TiAu2 (I4/mmm): calculated and measured properties

Lattice constant a: calculated: PBE 3.463 Å; HSE06+D3 3.361 Å; PBE0 3.424 Å; B3LYP 3.507 Å; r2SCAN 3.434 Å; LAK 3.484 Å; revPBE 3.483 Å; SCAN 3.417 Å; PBEsol 3.413 Å; optB86b-vdW 3.435 Å; HSE06 3.427 Å; LDA 3.387 Å; BLYP 3.539 Å; r2SCAN+rVV10 3.418 Å | expt.: 3.419 Å (C11b); 3.43 Å (diffraction)
Lattice constant c: calculated: r2SCAN+D4 8.563 Å; B3LYP 8.754 Å; r2SCAN 8.584 Å; PBE 8.606 Å; vdW-DF3-opt2 8.537 Å; PBE0 8.662 Å; HSEsol 8.553 Å; optB88-vdW 8.602 Å; rVV10 8.719 Å; PBEsol 8.458 Å; HSE06+D3 8.525 Å; HSE06 8.662 Å; LDA 8.372 Å; vdW-DF-cx 8.491 Å | expt.: 8.514 Å (C11b); 8.538 Å
Volume: calculated: LDA 16.07 Å³/atom; TM 16.58 Å³/atom; PBE0 16.93 Å³/atom; PBE 17.22 Å³/atom; RPBE 17.65 Å³/atom; r2SCAN+rVV10 16.64 Å³/atom; r2SCAN 16.87 Å³/atom; HSE06+D3 16.05 Å³/atom; PBEsol 16.42 Å³/atom; BLYP 18.26 Å³/atom; vdW-DF3-opt2 16.79 Å³/atom; HSE06 16.95 Å³/atom; rVV10 17.65 Å³/atom; PBE+D3 16.53 Å³/atom | expt.: 16.74 Å³/atom (diffraction)